We ran PET-OMat-S (machine-learned potential) on cubic Li2AgAl intermetallic (space group F-43m) and found that its V/N is 16 A^3/atom. In experiments on Li2AgAl (F-43m), the volume is 16.00 Å³/atom (diffraction).

When kieserite (MgH2SO5) is calculated with DFT-PBE, the calculated bandgap energy is 5.7 eV.

When monoclinic ordered MnS0.5Te0.5 (space group Pm) (+1.5% [100] uniaxial strain, lateral dimensions fixed) is calculated with DFT-PBEsol, the largest atomic spin magnetic moment is 3.562 μ_B, the E_strain is 1.138 meV per atom and the stress along the uniaxial loading direction (positive for tension) is 1.022 GPa.

When orthorhombic PdPtSn2 intermetallic (space group Pmn21) is calculated with rSCAN, the DOS within ~0.2 eV of E_F is 0.232 states/eV per atom.

We ran DFT-PBEsol on monoclinic MnZnSSe (space group Cm) and found that its net spin moment is 0.0 μ_B/atom.

We ran vdW-DF-cx on orthorhombic FePtPdNi intermetallic (space group Pmmm) and found that its V/N is 13 A^3/atom.

When a freestanding sheet of ordered MoS0.5Se1.5 (ε_biax = -1.5% in plane) is calculated with PBE0@PBE, the calculated lowest direct bandgap is 2.837 eV.

When cubic Pt3Ge (platinum germanide) (space group Fm-3m) (pressurized to 15 GPa) is calculated with DFT-r2SCAN, the V/N is 15 A^3/atom.

We ran DFT-PBEsol on L12 TiPt3 and found that its B_0 is 268 GPa.

When trigonal TiPt2Se6 (titanium platinum selenide) (space group P-3m1) (-1.2% axial strain in the [1-100] direction) is calculated with PBE+D3(BJ), the DOS within ~0.2 eV of E_F is 0.274 states/eV per atom, the E_strain is 1.069 meV per atom and the stress along the uniaxial loading direction (positive for tension) is -1.386 GPa.

We ran DFT-PBEsol on Ba5In4S7Te4 (space group Imm2) (+2% biaxial strain in the (001) plane) and found that its unit-cell edge length a is 4.445 Å, its lattice parameter b is 39.48 Å, its lattice parameter c is 7.177 Å, its theoretical density is 4.960 g/cm^3, its mean nearest-neighbour distance is 2.708 Å and its minimum first-shell distance around In is 2.434 Å. In experiments on Ba5In4S7Te4 (Imm2), a = 4.376, b = 39.11, c = 7.345 Å (293 K, diffraction, on the paper's own axes).

We ran DFT-PBEsol on monoclinic HfTi7Si7Ge (space group Pm) and found that its V/N is 15 A^3/atom.

When PbCdBr4 (space group P2/m) is calculated with PBE0, the calculated lowest direct bandgap is 4.597 eV.

We ran MACE-MPA-0 (machine-learned potential) on orthorhombic HfSnS4 (hafnium tin sulfide) (space group Imma) and found that its V/N is 24 A^3/atom.

We ran DFT-r2SCAN on tetragonal TaN (tantalum nitride) (space group I41md) ((001)-plane biaxial strain: -2%) and found that its electron effective mass is 0.42 m_0.

When trigonal Au3Bi3In2Sn intermetallic (space group P3m1) is calculated with DFT-PBE, the DOS within ~0.2 eV of E_F is 0.430 states/eV per atom.

We ran MACE-MPA-0 (machine-learned potential) on orthorhombic Ta3Al5 intermetallic (space group Pmmm) ((010)-plane biaxial strain: +1.2%) and found that its E_strain is 3.017 meV per atom and its direction-averaged in-plane stress σ_ip (positive for tension) is 2.396 GPa.

When double perovskite Ba2CaOsO6 ((111)-plane biaxial strain: -1%) is calculated with PET-OMat-S (machine-learned potential) (remark: not the ground state), the V/N is 15 A^3/atom. As measured, unstrained Ba2CaOsO6 (Fm-3m) has a volume of 14.60 Å³/atom (diffraction).

We ran LAK on orthorhombic Sc5InN6 (scandium indium nitride) (space group Cmmm) and found that its calculated lowest direct bandgap is 1.134 eV.

We ran DFT-PBEsol on monoclinic TiSnO4 (titanium tin oxide) (space group C2) and found that its electron effective mass is 0.84 m_0.

We ran PBE+D3(BJ) on monoclinic NbMo3S3Se2Te3 (space group Pm) (+1.5% axial strain in the [100] direction) and found that its longest Se–neighbour distance in the first coordination sphere is 2.556 Å and its average lateral strain is -0.257 %.

When tetragonal HfNbC2 (hafnium niobium carbide) (space group P4/mmm) is calculated with DFT-PBE, the θ_D^el is 628.6 K.

When cubic Sr (space group Im-3m) is calculated with revPBE, the V/N is 57 A^3/atom. Measurements on Sr (Fm-3m) find a volume of 56.32 Å³/atom (diffraction).

When trigonal ordered ZnS0.5Se0.5 (space group P3m1) ((0001)-plane biaxial strain: +1%) is calculated with SevenNet-0 (machine-learned potential), the lowest q = 0 optical phonon frequency ν_opt (minus sign if imaginary) is 67.85 cm-1.